DFT results

At the r2SCAN meta-GGA level, In3GaO6 in Ia-3 shows a bulk elastic modulus of 177 GPa. At the r2SCAN+rVV10 level, BaYAgSe₃ in Cmcm shows a bulk elastic modulus of 51 GPa. At the r2SCAN meta-GGA level, Cs₂SrTa₂O₇ in I4/mmm shows a bulk elastic modulus of 69 GPa. At the r2SCAN meta-GGA level, Ni₄SiP in Pnma shows a bulk elastic modulus of 202 GPa. At the r2SCAN meta-GGA level, Ta₄Tc in R3̄m shows a bulk elastic modulus of 227 GPa. According to r2SCAN meta-GGA, La₂W₃O₁₂ in C2/c has a bulk elastic modulus of 63 GPa. In the lab, it shows a bulk modulus of 63.4 GPa (powder, diamond-anvil-cell XRD to 6 GPa). At the r2SCAN+rVV10 level, PdThTe₂ in P3m1 shows a bulk elastic modulus of 29 GPa. At the r2SCAN meta-GGA level, Ag₈Cd₁₅Al₈WO₃₂ in I4̄ shows a bulk elastic modulus of 91 GPa. At the r2SCAN+rVV10 level, KSbSe₂ in P1̄ shows a bulk elastic modulus of 21 GPa. At the r2SCAN meta-GGA level, Cd8Zn3RuTe12 in P1 shows a bulk elastic modulus of 43 GPa. At the r2SCAN+rVV10 level, BaGe₇N₁₀ in Pc shows a bulk elastic modulus of 127 GPa. At the r2SCAN+rVV10 level, HgSiF6 in R-3 shows a bulk elastic modulus of 43 GPa. At the r2SCAN meta-GGA level, Tc3Mn4Ga2 in P-1 shows a bulk elastic modulus of 147 GPa. According to DFT (PBEsol), Sr₇Mg₁₆RhP₁₆ in Cm has a bulk elastic modulus of 54 GPa. At the r2SCAN meta-GGA level, TaFeB in P6̄2m shows a bulk elastic modulus of 263 GPa. According to r2SCAN+rVV10, (H₃O)₄RhHfF₁₂ in P1̄ has a bulk elastic modulus of 15 GPa. According to r2SCAN meta-GGA, LiCu₆Au₁₂ in R3̄ has a bulk elastic modulus of 145 GPa. At the r2SCAN+U+rVV10 level, CdNbOF₅·4H₂O in P2₁ shows a bulk elastic modulus of 20 GPa. According to r2SCAN meta-GGA, Zr₅RuSb₃ in P6₃/mcm has a bulk elastic modulus of 118 GPa. According to r2SCAN meta-GGA, Hf₁₅AgSi₁₆ in Cm has a bulk elastic modulus of 152 GPa. According to r2SCAN+rVV10, Hg₃Cd₈OsSe₁₂ in P1 has a bulk elastic modulus of 51 GPa. According to r2SCAN meta-GGA, CsBiNb2O7 in Pmc21 has a bulk elastic modulus of 63 GPa. According to r2SCAN+rVV10, Zn3In2Se6 in P3m1 has a bulk elastic modulus of 56 GPa. According to r2SCAN+rVV10, MgScAlO₄ in P2/m has a bulk elastic modulus of 182 GPa. In experiments on MgScAlO4 (rhombohedral YbFe2O4-type layered, R-3m), the bulk modulus is 143 GPa (300 K, high-pressure synchrotron powder XRD). At the r2SCAN+D4 level, ZrTe5 in Cmcm shows a bulk elastic modulus of 23 GPa. According to r2SCAN meta-GGA, Li9CaMg3 in C2/m has a bulk elastic modulus of 18 GPa. According to DFT (PBEsol), InIrO₄ in Cmmm has a bulk elastic modulus of 192 GPa. According to r2SCAN+rVV10, NdGa in Cmcm has a bulk elastic modulus of 61 GPa. According to r2SCAN meta-GGA, ScMn₂Pt₉ in P4/mmm has a bulk elastic modulus of 224 GPa. At the r2SCAN+rVV10 level, CuPtTe4 in P2/m shows a bulk elastic modulus of 52 GPa. According to r2SCAN meta-GGA, U₂O₂Se in P3̄m1 has a bulk elastic modulus of 103 GPa. According to r2SCAN+U, Sr₃Fe₂(SeO₃)₆ in R3̄c has a bulk elastic modulus of 53 GPa.